Simulation summary

rock-salt AgCl in Fm-3m
functional: LDA
calculated lowest direct bandgap: 3.129 eV
observed: smallest direct gap 5.15 eV

Ga2 P1 Sb1 in P3m1, (0001)-plane biaxial strain: +2%
functional: PBE
a-axis lattice constant: 4.214 Å
lattice parameter c: 6.790 Å
volumetric mass density: 4.646 g/cm^3
mean nearest-neighbor separation: 2.490 Å
d_min(P–first shell): 2.399 Å
maximum distance from P to its first-shell neighbors: 2.531 Å

WMoN2 in Pmc21, -1.5% biaxial strain in the (100) plane
functional: r2SCAN
DOS within ~0.2 eV of EF: 0.336 states/eV per atom
strain energy: 11.34 meV/atom
mean in-plane stress σ∥ (positive = tensile): -12.21 GPa

O2 Ti1 in P3221, (0001)-plane biaxial strain: +1.5%
functional: GFN1-xTB (tight binding)
remark: doubtful
directionally averaged hole effective mass (harmonic mean): 2.432 m_e
observed: unstrained O2 Ti1 (anatase, I41/amd): hole mass 0.8 m_e (298 K)

Hf1 O4 Si1 in C2, with the lattice vectors of TiSiO4
functional: PBE
remark: doubtful
directionally averaged hole effective mass (harmonic mean): 2.789 m_e

Er1 Ga3 in Pm-3m, at 15 GPa
functional: r2SCAN
magnetic moment per atom: 0.7 Bohr magnetons per atom

cristobalite-like BPO4, (001)-plane biaxial strain: +1.5%
functional: PBEsol
strain energy: 1.066 meV/atom
mean in-plane stress σ∥ (positive = tensile): 1.229 GPa

Ge1 Hf1 O4 in P-421m
functional: r2SCAN
calculated lowest direct bandgap: 3.253 eV

MgZn3O4 in Cm
functional: PBEsol
mean atomic volume: 12 A^3/atom

Nb1 O8 Ta1 V2 in C222, (001)-plane biaxial strain: -4.5%
functional: PBE
maximum distance from O to its first-shell neighbors: 2.033 Å
(001) out-of-plane strain: 4.770 %

I6 Te1 Tl2 in Fm-3m
functional: r2SCAN
mean atomic volume: 43 A^3/atom
observed: I6 Te1 Tl2 (P21/c): volume 40.12 Å³/atom (diffraction)

Sr2MgWO6 in I4/m, -3% biaxial strain in the (001) plane, other dimensions held
functional: PBE
remark: without LO-TO splitting
maximum zone-center phonon frequency (no LO-TO splitting): 861 cm^-1
observed: unstrained Sr2MgWO6 (I4/m): highest zone-centre phonon 857 cm⁻¹ (powder, Raman)

Mo2 N2 Ta1 W1 in P21/m, +1.5% axial strain in the [100] direction
functional: PBEsol
maximum distance from W to its first-shell neighbors: 2.209 Å
mean lateral strain ε_lat: -0.473 %

Au3 Cu3 Sn2 in P-6m2, (0001)-plane biaxial strain: +2%
functional: r2SCAN
a-axis lattice constant: 6.246 Å
lattice parameter c: 4.094 Å
volumetric mass density: 12.23 g/cm^3
mean nearest-neighbor separation: 2.713 Å
d_min(Cu–first shell): 2.695 Å
maximum distance from Cu to its first-shell neighbors: 3.171 Å

Al1 Ti1 W1 in P-6m2, at 2.5 GPa
functional: PBEsol
a-axis lattice constant: 4.474 Å
lattice parameter c: 2.651 Å
volumetric mass density: 9.348 g/cm^3
mean nearest-neighbor separation: 2.606 Å
d_min(Ti–first shell): 2.583 Å
maximum distance from Ti to its first-shell neighbors: 2.903 Å

Cr1 Mo1 N3 Ti1 in P3m1
functional: PET-OMat-S (machine-learned potential)
wavenumber of the lowest-lying optical phonon at the Brillouin zone centre (negative if imaginary): 71.73 cm^-1

Mo3 S3 Se5 W1 in P3m1
functional: LDA
remark: doubtful: the gap is so narrow that the bands may be inverted
conduction-band effective mass: 0.62 m_e

w-BN in P63mc, (10-10)-plane biaxial strain: +1.6%
functional: PBEsol
static dielectric constant: 7
observed: unstrained BN (phase not stated): static permittivity 4.2 (ceramic, 298 K)

Nb3Pt3SnGeSi2 in Pm
functional: PBEsol
formation energy: -0.5 eV/atom

Cu1 Ge1 H12 N2 O6 in P-1, with the lattice vectors of H12CuSnN2O6
functional: vdW-DF-C09
largest atomic spin magnetic moment: 0.557 Bohr magnetons

C6 Ge1 Si5 in P3m1, -3% axial strain in the [11-20] direction
functional: PBE
directionally averaged hole effective mass (harmonic mean): 0.582 m_e

Cd1 Mg2 O4 Zn1 in Pm, (001)-plane biaxial strain: +0.8%
functional: PBE
maximum distance from Zn to its first-shell neighbors: 2.049 Å
(001) out-of-plane strain: -0.819 %

Ge1 N2 Zn1 in R3m, +0.75% shear deformation between [11-20] and [1-100]
functional: PBE0
calculated lowest direct bandgap: 1.006 eV
observed: unstrained Ge1 N2 Zn1 (orthorhombic, Pna21): band gap 3.3 eV (direct)

Cr1 O3 Y1 in Pnma, ferromagnetic (010) planes stacked antiferromagnetically
functional: PBE
mean atomic volume: 11 A^3/atom